Computed values

Task: estimate the HSE06 hybrid DFT result for cubic rubidium hexachlorostannate (Rb2SnCl6) in Fm-3m, cubic.
Answer: calculated band gap 3.79 eV
Measurements on it find an optical gap of 4.42 eV (powder, diffuse reflectance).